1. ordered Zr₀.₅Ti₀.₅I₂ [Pmn2₁]: r²SCAN+rVV10 cell volume per atom 31.5 Å^3/atom
2. CaIBr [Pnma]: r²SCAN+rVV10 Debye sound velocity 1.78 km/s, max. P-wave velocity VP over all directions 3.16 km/s, slowest speed of sound in any crystal direction 1.37 km/s, Zac (polycrystalline) 11.2 MRayl, amorphous limit of the lattice thermal conductivity at 300 K from the Cahill model 0.31 W/m·K
3. MnThV2O8 [I-4m2]: r²SCAN+U donor d-state share of the VB top or acceptor d-state share of the CB bottom (whichever is smaller) 41 %
4. MnTa₂O₅F₂ [I4̄m2]: r²SCAN+U net magnetic moment μ 0.00 μ_B/atom
5. Zr5Mn5Si5H3 [Pmmn], double counting: fixed, kelvin: 600: PBEsol+DMFT at 600 K with a fixed double counting share of the density of states projected onto magnetic ions at the poorer gap edge in dynamical mean-field theory (0 if there is no gap or a wide band sets it) 0.0 %
6. Mn₂MoO₄ (manganese molybdenum oxide) [C2/c]: r²SCAN+U+rVV10 ρ 5.29 g cm⁻³, signed distance to the hull of all other phases (positive above) 18 meV per atom
7. PaNiOs intermetallic [Imma]: r²SCAN cell volume per atom 16.3 Å^3/atom
8. HgF2 [P63mc]: GGA-PBE formation energy per atom -1.36 eV per atom [expt.: HgF2 (cubic, Fm-3m): formation enthalpy -422.6 kJ/mol, or -1.46 eV/atom (298 K)]
9. Tl₃CdSbO₅ [C2/m]: DD-r²SCANH with spin-orbit coupling calculated bandgap energy 2.50 eV
10. NiTiS₂ (nickel titanium sulfide) [P3̄m1], double counting: fixed, kelvin: 600: PBEsol+DMFT at 600 K with a fixed double counting share of the density of states projected onto magnetic ions at the poorer gap edge in dynamical mean-field theory (0 if there is no gap or a wide band sets it) 0.0 %
11. Tl₄Ba₃Se₅ (thallium barium selenide) [R3̄m]: HSE06 calculated bandgap energy 2.12 eV
12. Cd₃CoO₅ (cadmium cobalt oxide) [P4/nmm]: r²SCAN+U ρ 6.43 g cm⁻³, signed distance to the hull of all other phases (positive above) 117 meV per atom
13. Na₂Be₂AsP [P4mm]: r²SCAN, on the structure from HSEsol, of the electrons alone, at long wavelengths refractive index n (r2SCAN) 2.638, birefringence Δn (r2SCAN) 0.307
14. NaFe₂O₄ (sodium iron oxide) [P1̄]: r²SCAN formation energy per atom -1.58 eV per atom
15. KLi2CuO2 [I4mm]: r²SCAN ρ 3.16 g cm⁻³, signed distance to the hull of all other phases (positive above) 118 meV per atom, atomisation energy per atom 3.68 eV per atom
16. CsMnBi intermetallic [P4/nmm]: r²SCAN+rVV10 cell volume per atom 35.1 Å^3/atom
17. Li6Mg7Ge2As4 [P3m1]: HSE06 calculated bandgap energy 0.71 eV
18. La₃MgC (lanthanum magnesium carbide) [Pm3̄m]: r²SCAN net magnetic moment μ 0.00 μ_B/atom
19. Cs2La3SbTe4 [R-3m]: a learned potential, at 300 K with vibrations, on a structure that the potential relaxed and DFT didn't mean atomic volume at T = 300 K from a machine-learned force field with lattice vibrations 40.70 Å^3/atom
20. InTaF6 [Fm-3m]: HSE06 calculated bandgap energy 5.26 eV
21. NaCuTe [P4/nmm]: HSE06 calculated bandgap energy 1.64 eV
22. BaCaSbF [P2₁/c], treated as non-magnetic: r²SCAN+rVV10 cell volume per atom 29.4 Å^3/atom
23. BaSrAuBi intermetallic [P4/nmm]: r²SCAN Bader charge on Au -1.10 e
24. C15 ScNi₂: GGA-PBE ρ 6.52 g cm⁻³, atomisation energy per atom 5.07 eV per atom, N(EF) 0.70 per eV per atom
25. CsCu₃O₄ (cesium copper oxide) [P4/mmm]: r²SCAN+rVV10 largest atomic magnetic moment 0.53 μ_B, μ0M 0.00 T, energy advantage of parallel spin alignment over the best alternative arrangement -97 meV per magnetic atom
26. NaAuCO3 [P63/mcm]: r²SCAN ρ 3.86 g cm⁻³, signed distance to the hull of all other phases (positive above) 46 meV per atom, atomisation energy per atom 4.70 eV per atom
27. Ti₆BAs₂ [P6̄2m]: r²SCAN G 105 GPa, modulus of elasticity 256 GPa
28. alpha-MoCl₃: r²SCAN+rVV10 cell volume per atom 23.2 Å^3/atom [expt.: volume 22.22 Å³/atom (diffraction)]
29. TlMnF₃ (thallium manganese fluoride) [Pm3̄m]: r²SCAN+U largest atomic magnetic moment 4.26 μ_B, μ0M 0.00 T, energy advantage of parallel spin alignment over the best alternative arrangement -26 meV per magnetic atom [expt.: ordered moment 4.9 μB (cubic perovskite, for Mn, 4.2 K, neutron diffraction)]
30. LiBO₂ [Pna2₁], start: r²SCAN: G0W0@r²SCAN minimum over k of Ec(k) − Ev(k) in r2SCAN-based G0W0 11.97 eV, r2SCAN-based G0W0 direct–fundamental gap difference 0.38 eV [expt.: LiBO2 (P21/c): optical gap 7.56 eV (vacuum-UV transmission cutoff)]
31. LiMn5Ge2 [I-42d]: r²SCAN largest atomic magnetic moment 3.82 μ_B, μ0M 0.21 T, Fermi-level spin polarization magnitude 68 %, energy advantage of parallel spin alignment over the best alternative arrangement -160.9 meV per magnetic atom
32. Ti₃Co₅Al₃ intermetallic [P3m1]: GGA-PBE cell volume per atom 13.1 Å^3/atom